First-principles data

mullite-type Bi$_{2}$Ga$_{4}$O$_{9}$ by HSE06 -> volume 13.1 Å³ per atom [experiment: volume 12.27 Å³/atom (293 K, diffraction)]
WPtAg (I4mm) by r2SCAN -> shear modulus 74 GPa, Young's modulus 197 GPa
GdLuAl2O6 (Pmn21) by r2SCAN (remark: the magnetic order is undecided) -> net magnetic moment 0.70 μB per atom
CaYAlO4 (I4mm) by HSE06 -> theoretical band gap 5.14 eV
K$_{2}$BiNbO$_{6}$ (R3) by HSE06 -> theoretical band gap 2.61 eV
Sc$_{2}$Ti$_{3}$B$_{2}$C$_{4}$ (P6$_{3}$/mmc) by r2SCAN -> density 4.34 g/cm³, energy above competing phases 43 meV/atom, cohesive energy 6.76 eV/atom, states at Fermi level 0.23 per eV per atom
Cs$_{2}$ZnSe$_{2}$ (I4/mmm), (211)-oriented surface by r2SCAN+rVV10 (remark: perhaps lowered by a distortion) -> surface energy 0.20 J/m²
Y$_{4}$N$_{3}$F$_{3}$ (I2$_{1}$3) by r2SCAN -> theoretical band gap 2.38 eV
Sr$_{8}$Ti$_{7}$O$_{20}$(O$_{2}$)$_{2}$ (P$\bar{1}$) by a learned potential, on slabs that it relaxed and DFT didn't -> mean surface energy of the equilibrium shape, from slabs that a learned potential relaxed and DFT didn't 0.97 J/m², share of the equilibrium shape on its main form of face, from slabs that a learned potential relaxed and DFT didn't 53 %, flatness of the equilibrium shape, from slabs that a learned potential relaxed and DFT didn't 1.96, elongation of the equilibrium shape, from slabs that a learned potential relaxed and DFT didn't 1.14, sphericity of the equilibrium shape, from slabs that a learned potential relaxed and DFT didn't 0.79
Zn2Be4SeS5 (Cm) by HSE06 -> theoretical band gap 4.37 eV
Mn$_{5}$GeSi$_{2}$ (Cmcm), (001)-oriented surface by r2SCAN -> surface energy 1.54 J/m²
La3CuSnSe7 (P63, No. 173) by r2SCAN+rVV10 -> volume 26.2 Å³ per atom
TlMg24Cd7PS31 (R3m) by r2SCANh -> theoretical band gap with spin-orbit coupling 1.77 eV, density 2.89 g/cm³, energy above competing phases 68 meV/atom
Hg$_{10}$TiGe$_{4}$Te$_{20}$ (I$\bar{4}$), (100)-oriented surface by r2SCAN+rVV10 -> surface energy 0.40 J/m²
Al$_{4}$SiC$_{4}$ (P6$_{3}$mc), (0001)-oriented surface by r2SCAN (remark: may be polar) -> surface energy 0.92 J/m²
Zr$_{2}$Cu$_{2}$As$_{3}$ (R$\bar{3}$m) by r2SCAN -> shear modulus 50 GPa, Young's modulus 131 GPa
alpha-Zr (P63/mmc) by r2SCAN -> volume 23.5 Å³ per atom [experiment: volume 23.28 Å³/atom (diffraction)]
Ba$_{2}$Os$_{2}$Cu$_{4}$P$_{5}$ (I4/mmm) by PBEsol -> volume 17.8 Å³ per atom
Al$_{2}$WO$_{6}$ (Pnma) by r2SCAN -> net magnetic moment 0.00 μB per atom
ThAuH (Cmcm), (131) surface by r2SCAN -> surface energy 1.22 J/m²
KHfTi$_{2}$N$_{4}$ (P2$_{1}$/m) by r2SCAN -> formation energy -1.56 eV per atom
WMo$_{2}$Te$_{6}$ (Cmcm), start: r²SCAN by GW (G0W0 from r2SCAN) -> theoretical band gap 1.11 eV
LaY$_{2}$S$_{4}$ (Cmcm) by r2SCAN -> formation energy -2.44 eV per atom
K$_{2}$PdC$_{2}$ (P$\bar{3}$m1) by HSE06 -> theoretical least direct gap 2.29 eV, theoretical band gap with spin-orbit coupling 2.19 eV [experiment: smallest direct gap 2.55 eV (powder, diffuse reflectance), optical gap 2.55 eV (at the absorption edge's inflection point, at an unstated temperature, by diffuse reflectance, on a powder)]